Measurements on unstrained LaNi2 (Fd-3m) find a volume of 16.29 Å³/atom (diffraction). When C15 LaNi2 ((001) biaxial strain, ε = -4.5%) is calculated with PBEsol, the volume is 15.2 Å³/atom.

As measured, ZnTe (P63mc) has a band gap of 2.3 eV (nanostructure, micro-photoluminescence of single nanowires at room temperature). We ran GW (G₀W₀@PBE) on wurtzite zinc telluride (space group #186) and found that its calculated minimum direct band gap is 2.269 eV.

We ran PET-OMAD-S (machine-learned potential) on rhombohedral N5 Ti3 V2 (space group #166) (uniaxial strain ∥ [0001]: +2%) and found that its strain-induced change in total energy is 3.170 meV atom⁻¹ and its uniaxial stress (+ tensile, − compressive) is 5.731 GPa.

When hexagonal S4 Sn1 Ta1 (space group #187) is calculated with rev-vdW-DF2, the formation energy is -0.66 eV/atom.

We ran PBEsol on cubic Mn4 Ni3 Pd1 (space group #229) (pressure: 4 GPa) and found that its magnetization M is 0.00 μB per atom.

We ran SevenNet-0 (machine-learned potential) on orthorhombic La1 Na1 O6 Sn2 (space group #38) and found that its formation energy is -2.10 eV/atom.

When hexagonal Au5 Sr1 (space group #191) is calculated with PBEsol, the product of resistivity and electron mean free path along the c direction is 8.597 10⁻¹⁶ Ω m².

We ran PBEsol on orthorhombic Co1 Ge3 Pd5 (space group #38) and found that its volume is 14.3 Å³/atom.

We ran SevenNet-l3i5+D3(BJ) (machine-learned potential) on SiGeP2O (space group P21) (+1% biaxial strain in the (010) plane) and found that its volume is 16.8 Å³/atom.

When Ba3SrNb2O9 (space group P63/mmc) (-1.5% uniaxial strain along [1-100]) is calculated with PBEsol (remark: doubtful), the electron band mass is 1.57 mₑ.

When trigonal N2 Ti1 W1 (space group #164) (pressure: 15 GPa) is calculated with PBEsol (remark: doubtful), the average electron speed at the Fermi level is 4.180 10⁵ m/s.

When monoclinic Nb1 O5 Ta1 (space group #11) ([010], [100] shear strain component = +1.12%) is calculated with PBEsol, the calculated minimum direct band gap is 2.788 eV.

We ran PBEsol on monoclinic Cd1 Hg1 Mg2 Te4 (space group #8) ((001) biaxial strain, ε = -0.75%) and found that its volume is 33.7 Å³/atom.

When ScNbO4 (space group P-4m2) is calculated with PET-OMAD-S (machine-learned potential) (remark: without LO-TO splitting), the highest optical phonon frequency at Γ is 637 1/cm.

When InAlN2 (space group R3m) is calculated with mBJ, the mh* (harmonic average over directions) is 0.615 mₑ.

We ran LDA on GaAl2B3N6 (space group Amm2) and found that its formation energy is -0.55 eV/atom.

We ran revPBE+D3(BJ) on monoclinic Ag1 Ge1 Li1 S3 (space group #4) ((001) biaxial strain, ε = +1%) and found that its calculated band gap is 1.60 eV.

When tetragonal Ag1 Al4 Ni2 Rh1 (space group #123) is calculated with PET-OMat-S (machine-learned potential), the formation energy is -0.55 eV/atom.

We ran PBEsol on hexagonal ordered Hf0.5Ti0.5N (space group #187) ((10-10) biaxial strain, ε = -1%) and found that its volume is 10.5 Å³/atom.

We ran HSE06 on orthorhombic O8 Si1 Ti1 Zr2 (space group #65) and found that its calculated minimum direct band gap is 3.250 eV.

When monoclinic Ge3 Pb1 (space group #12) is calculated with r2SCAN, the N(E) within ~0.2 eV of EF is 0.100 states/eV per atom.

We ran PBEsol on NaLi2F3 (space group I4/mmm) and found that its electron band mass is 0.71 mₑ.

When a sheet of ZrSnSe4 (-2.4% biaxial strain in its plane) is calculated with PBEsol, the average nearest-neighbor distance ⟨dNN⟩ is 2.668 Å, the out-of-plane distance between the outermost atoms is 3.275 Å, the shortest Sn–neighbor distance in the first coordination shell is 2.677 Å and the longest Sn bond length in the first coordination shell is 2.753 Å.

We ran r2SCAN on Zn2STe (space group P63mc) and found that its lowest zone-centre optic mode frequency (negative when imaginary) is 36.57 1/cm.